Crystal & Space group & System & Functional & Result & experimental value \\
\hline
Pt$_{2}$GeSi & #26 & +2% biaxial strain in the (001) plane, other dimensions held & DFT (PBEsol) & average nearest-neighbor distance 2.449 Å; d$_{min}$(Ge–first shell) 2.510 Å; maximum first-shell Ge–neighbour separation r$_{max}$ 3.008 Å & - \\
HfZrPb$_{2}$O$_{6}$ & #25 & -0.8% uniaxial strain along [001] & DFT (PBE) & maximum first-shell O–neighbour separation r$_{max}$ 2.116 Å; ⟨ε$_{⊥}$⟩ 0.224 % & - \\
TiZrBa$_{2}$Se$_{6}$ & #164 & at 4.5 GPa & DFT (PBEsol) & length of lattice vector a 6.831 Å; length of lattice vector c 5.950 Å; crystal density 6.130 g/cm³; average nearest-neighbor distance 2.721 Å; d$_{min}$(Zr–first shell) 2.620 Å; maximum first-shell Zr–neighbour separation r$_{max}$ 2.620 Å & - \\
MoP (molybdenum phosphide) & #194 & - & DFT (r2SCAN) & average volume per atom 14.4 Å3/atom & MoP (P-6m2): volume 14.35 Å³/atom (diffraction) \\